First-principles data

MoVSe4 [No. 187] by rev-vdW-DF2 => highest spin magnetic moment among all atomic sites 0.839 μB
Hf2NbTiO8 [No. 111], biaxial ε∥ = -0.75%, (001) plane by DFT (LDA) => highest spin magnetic moment among all atomic sites 0.000 μB
strontium copper tungstate [No. 87] by DFT (PBE) => highest spin magnetic moment among all atomic sites 0.590 μB; vs experimental value: ordered moment 0.57 μB (for Cu, 3 K, high-flux neutron powder diffraction)
Gd2CoIn8 [No. 123] by PBE+U => highest spin magnetic moment among all atomic sites 6.940 μB
chromium(III) oxide chloride, atomically thin sheet, biaxial strain ε∥ = +1.6% by hybrid DFT (HSE06) => highest spin magnetic moment among all atomic sites 2.940 μB
CsTiBr3 [No. 194], (0001) in-plane biaxial strain of +3%, no out-of-plane cell relaxation by PW91 (remark: doubtful: the k-mesh, or the interpolation on it, may be too coarse) => highest spin magnetic moment among all atomic sites 1.250 μB
CoTiO2Br2, atomically thin sheet, -2% in-plane uniaxial strain perpendicular to the shortest lattice vector by DFT (LDA) => highest spin magnetic moment among all atomic sites 2.384 μB
Ni21B6Pb2 [Fm-3m] by DFT (PBE) => highest spin magnetic moment among all atomic sites 0.230 μB
perovskite rubidium trifluoromanganate, (001) in-plane biaxial strain of +2.4%, no out-of-plane cell relaxation by DFT (r2SCAN) => highest spin magnetic moment among all atomic sites 4.592 μB, ΔE vs. the undeformed cell 7.401 meV atom⁻¹, direction-averaged in-plane stress σip (positive for tension) 3.534 GPa
La2Fe2Zn3Pb [No. 63] by DFT (PBE) => highest spin magnetic moment among all atomic sites 2.270 μB
Gd6Os7Al16 [No. 225] by PBE+U => highest spin magnetic moment among all atomic sites 6.950 μB
Cr2PBr2I [Pmm2] by hybrid DFT (HSE06) => highest spin magnetic moment among all atomic sites 3.511 μB
Li2MnV3O8 [No. 160], at the lattice parameters of Li2MnNb3O8 by DFT (PBEsol) => highest spin magnetic moment among all atomic sites 4.241 μB
Sr4IrCrO8 [No. 65] by PBE+U => highest spin magnetic moment among all atomic sites 2.750 μB
WVSeTe3 [No. 156] by DFT (r2SCAN) => highest spin magnetic moment among all atomic sites 1.154 μB
CdMnTe2 [R3m] by DFT (PBEsol) (remark: not the ground state) => highest spin magnetic moment among all atomic sites 4.262 μB
Rb6Ir3CoO12 [R-3] by PBE+U => highest spin magnetic moment among all atomic sites 0.870 μB
Li2FeCo3O8 [R3m] by DFT (PBE) => highest spin magnetic moment among all atomic sites 3.602 μB
CrBr2 [P-1] by DFT (LDA) => highest spin magnetic moment among all atomic sites 3.356 μB
Ca3RhCrO6 [R-3c] by DFT (r2SCAN) => highest spin magnetic moment among all atomic sites 2.870 μB
Cr9Cu3O16 [No. 5] by DFT (r2SCAN) => highest spin magnetic moment among all atomic sites 3.040 μB
ordered VSnS3.5Se0.5 [No. 156], +2% [11-20] uniaxial strain by PBE+D3(BJ) => highest spin magnetic moment among all atomic sites 1.136 μB, ΔE vs. the undeformed cell 2.007 meV atom⁻¹, uniaxial stress (+ tensile, − compressive) 1.666 GPa
AuNi2 [No. 139], collinear AFM, moments changing sign from one (110) plane to the next by LAK => highest spin magnetic moment among all atomic sites 0.602 μB
Gd3CoAu5 [No. 148] by PBE+U => highest spin magnetic moment among all atomic sites 6.950 μB